First-principles data

crystal; symmetry; system; lab value; theory; average volume per atom [Å3/atom]
silica; Pm, #6; -; SiO2 (P3221): volume 12.56 Å³/atom (diffraction); DFT-PBE; 13.0
CeU2O6; C2/c; -; -; r2SCAN+U; 13.6
KSrSb (potassium strontium antimonide); P6₃/mmc, #194; -; -; DFT-PBE; 35.9
A15 V₃Al; -; -; -; DFT-PBE; 13.9
KNa₅O₃ (potassium sodium oxide); P3m1, #156; -; -; DFT-HSE06; 15.7
TlBe₂(BO₃)F₂; R32, #155; -; volume 12.60 Å³/atom (293 K, diffraction); DFT-r2SCAN; 12.4
Sr₂CdSnS₄ (strontium cadmium tin sulfide); Pm, #6; -; -; DFT-r2SCAN; 26.2
Mn3Si; Pm-3n; no spin; Mn3Si (Fm-3m): volume 11.71 Å³/atom (diffraction); DFT-r2SCAN; 10.6
α-potassium carbonate; -; -; K2CO3 (P21/c): volume 15.66 Å³/atom (diffraction); DFT-r2SCAN; 16.2
manganese ferrite; I4̄2m, #121; -; MnFe2O4 (Fd-3m): volume 10.96 Å³/atom (diffraction); r2SCAN+U; 13.8
YRu₃B₂ (yttrium ruthenium boride); P6/mmm, #191; -; volume 13.13 Å³/atom (diffraction); DFT-r2SCAN; 13.1
lithium iron(III) oxide; P4₁2₁2, #92; -; -; r2SCAN+U; 11.5
rutile titanium dioxide; P4₂/mnm, #136; -; volume 10.39 Å³/atom (diffraction); r2SCANh; 10.3
Fe2CoRuSb8; P2/m; -; -; DFT-r2SCAN; 20.7
YNbCo₄Sn₂ intermetallic; I4₁/amd, #141; -; -; DFT-r2SCAN; 15.5
zinc tungstate; P3₁21, #152; -; ZnWO4 (P2/c): volume 11.03 Å³/atom (diffraction); DFT-r2SCAN; 18.1
Mn₂BiSb (manganese bismuth antimonide); P6̄m2, #187; -; -; DFT-r2SCAN; 23.0
sodium pyrosilicate; P1̄, #2; -; -; DFT-r2SCAN; 12.4
La4I9Br3; P1; -; -; r2SCAN+rVV10; 37.3
Cs2AgSbF6; Fm-3m; -; -; DFT-r2SCAN; 19.9
Th₃ReSi₄Cl; P3̄m1, #164; -; -; r2SCAN+rVV10; 22.4
CsMn₂SbS; Cmcm, #63; -; -; r2SCAN+rVV10; 28.2
CaSnF₆ (calcium tin fluoride); Fm3̄m, #225; -; -; DFT-HSE06; 18.8
RbAuCO₃; Fmmm, #69; -; -; HSE06+D3; 16.3